Simulation summary

C5H3ClN2O2 (space group P1) by r2SCAN+D3(BJ) => calculated minimum direct band gap 3.037 eV
Bi₂S₂ICl (space group No. 156) by rev-vdW-DF2 => calculated minimum direct band gap 1.136 eV
Na₂SrBe₂F₈ (space group No. 166) by PBE0 => calculated minimum direct band gap 10.11 eV
CaN6 (space group Fddd) by SCAN => calculated minimum direct band gap 3.879 eV
NaCuBi₂O₂S₂ (space group No. 115) by HSE06+D3(BJ) => calculated minimum direct band gap 1.879 eV, mh* (harmonic average over directions) 0.758 m0, median optical transition energy E_med 5.730 eV
h-BN, -4.5% biaxial strain in the (0001) plane by GW (G0W0 from PBEsol) => calculated minimum direct band gap 5.589 eV; vs experiment: BN (hexagonal (layered), P63/mmc): smallest direct gap = 6.42 eV (film, 300 K, photocurrent excitation spectroscopy)
LaF₃ (space group No. 194), -1% uniaxial strain along [0001] by HSE06 => calculated minimum direct band gap 9.655 eV, median optical transition energy E_med 15.03 eV; vs experiment: unstrained LaF3 (P-3c1): band gap = 10.0 eV (approximate)
Rb₂TeSeS₄ (space group No. 1), +1.2% uniaxial strain along [001] by HSE06 => calculated minimum direct band gap 2.076 eV, strain-induced change in total energy 0.153 meV/atom, longitudinal stress in uniaxial tension (+) or compression (−) 0.124 GPa
Al3InN4 (space group Pm-3m) by WC => calculated minimum direct band gap 3.183 eV
Sn₅Se₂I₆ (space group No. 12), on the lattice of Pb5Se2I6 by HSE06 => calculated minimum direct band gap 1.938 eV
Na₂AlH₅ (space group No. 123) by LDA => calculated minimum direct band gap 1.815 eV
CsSbTe₂ (space group No. 160) by HSE06 => calculated minimum direct band gap 1.665 eV
low-temperature monoclinic BaBiO₃ (space group No. 14) by PBEsol (remark: doubtful: the gap is so narrow that the bands may be crossed or inverted) => calculated minimum direct band gap 0.914 eV
C₁₁H₂₀N₂Te₃ (space group No. 1) by rVV10 => calculated minimum direct band gap 1.232 eV
Ca₂Ge₄Se₃S₃ (space group No. 10) by HISS => calculated minimum direct band gap 1.412 eV, mh* (harmonic average over directions) 0.231 m0
Ag₂ScTlS₄ (space group No. 82) by PBEsol => calculated minimum direct band gap 0.902 eV
GaBiTa2O8 (space group Cm) by HSE06 => calculated minimum direct band gap 4.069 eV
ZnGa₂SnO₆ (space group No. 146) by mBJ => calculated minimum direct band gap 3.682 eV
rock-salt YN (space group No. 225) by rSCAN => calculated minimum direct band gap 0.959 eV; vs experiment: smallest direct gap = 1.45 eV (powder, optical absorption edge)
SrNi3O4 (space group P4/mmm) by HSE06 (remark: doubtful) => calculated minimum direct band gap 1.176 eV
HfS₂I₂ (space group No. 2) by revM06 => calculated minimum direct band gap 4.012 eV
Pt₄Ag₂Se₃S₃ (space group No. 156) by LAK => calculated minimum direct band gap 0.631 eV
ZrSnS₂Se₂ (space group No. 156) by PBEsol => calculated minimum direct band gap 1.189 eV
SnPbGe₄Si₁₀ (space group No. 38), +1.5% biaxial strain in the (010) plane by GW (G0W0 from r2SCAN) => calculated minimum direct band gap 0.902 eV
Mg₃P₂ (space group No. 12) by HSE06 => calculated minimum direct band gap 2.536 eV, mh* (harmonic average over directions) 0.461 m0; vs experiment: Mg3P2 (Ia-3): band gap = 1.6 eV (approximate value)
SnO (space group P63mc) by DD-r2SCANH => calculated minimum direct band gap 2.560 eV; vs experiment: SnO (P4/nmm): smallest direct gap = 2.5 eV
In₅PSb₄ (space group No. 82), at 3 GPa by r2SCAN => calculated minimum direct band gap 0.503 eV
C₄H₁₂Br₆O₄Ta₂ (space group No. 2), -3% biaxial strain in the (001) plane by revTPSS => calculated minimum direct band gap 2.676 eV
In₂HfBr₂I₄ (space group No. 12), +1.5% biaxial strain in the (100) plane by WC => calculated minimum direct band gap 2.063 eV
LuInOSe₂ (space group No. 39), on the lattice of LaInOSe2 by HSE06 => calculated minimum direct band gap 1.631 eV
3C-AlN, at 12 GPa by HSE06 => calculated minimum direct band gap 6.103 eV, mh* (harmonic average over directions) 0.676 m0; vs experiment: AlN (F-43m): smallest direct gap = 5.93 eV (film, spectroscopic ellipsometry)
A-La₂O₃, +1.8% shear strain between [11-20] and [1-100] by HSE06 => calculated minimum direct band gap 5.439 eV, strain-induced change in total energy 0.744 meV/atom, shear component of the stress tensor 0.802 GPa; vs experiment: La2O3 (C-form, Ia-3): optical gap = 5.6 eV (film, onset of strong absorption, UV absorption edge)